With HSE06, we obtain for a sheet of indium monosulfide (parallel bilayer, S-on-S stacking) an electron affinity χ of 4.30 eV.
Calculations on cubic strontium zirconate (Pm-3m, #221) with MACE-MPA-0 (machine-learned potential) yield an average volume per atom of 14.8 Å³/atom. As measured, SrZrO3 (Pnma) has a volume of 13.79 Å³/atom (diffraction).
With PBEsol, we obtain for KNaH2O2 (Pm, #6) a density of 2.021 g/cm^3, an average nearest-neighbor distance of 1.461 angstrom, an a-axis lattice constant of 3.877 angstrom, a unit cell dimension b of 3.833 angstrom, a length of lattice vector c of 5.528 angstrom and a conventional-cell β of 106.0 deg.
Calculations on In4AsPSb2 (P2221) (2 + 2 superlattice) with PET-MAD-S 1.6 (machine-learned potential) yield a compression modulus of 51 GPa.
With PBE, we obtain for Co2GeSi (P21/m, #11) an avg. distance from Co to its 10 NNs of 2.547 angstrom.
With PBEsol, we obtain for the Ru-Rh-Co-Ni compound RuRhCoNi (Pc, #7) (2/2 SL) an avg. distance from Co to its 12 NNs of 2.550 angstrom and an avg. distance from Ni to its 12 NNs of 2.556 angstrom.
With PBE, we obtain for Ni4SiGe3 (Pm, #6) an average volume per atom of 13.3 Å³/atom.
Calculations on LaGaO3 (Pm-3m) with PBEsol yield a calculated VBM–CBM gap of 3.33 eV. In experiments on LaGaO3 (Pnma), the band gap is 4.4 eV.
Calculations on a sheet of VTeSe with vdW-DF (remark: doubtful) yield a VBM depth below vacuum of 4.92 eV.
With HSEsol, we obtain for the titanium tungsten vanadium oxide TiWV2O8 (P2, #3) (1/1 SL) a largest single-site spin moment (m_max) of 1.842 μB.
Calculations on the zirconium molybdenum nitride ZrMoN2 (P-6m2, #187) with PET-MAD-S 1.6 (machine-learned potential) yield a compression modulus of 247 GPa.
Calculations on NbO2F (P4/mmm) with PBEsol yield a density of 3.959 g/cm^3, an average nearest-neighbor distance of 1.953 angstrom, an a-axis lattice constant of 3.849 angstrom, a length of lattice vector c of 4.074 angstrom and an avg. distance from Nb to its 6 NNs of 1.962 angstrom. In the lab, NbO2F (cubic, Pm-3m) shows a density of 4 g/cm³ (298 K).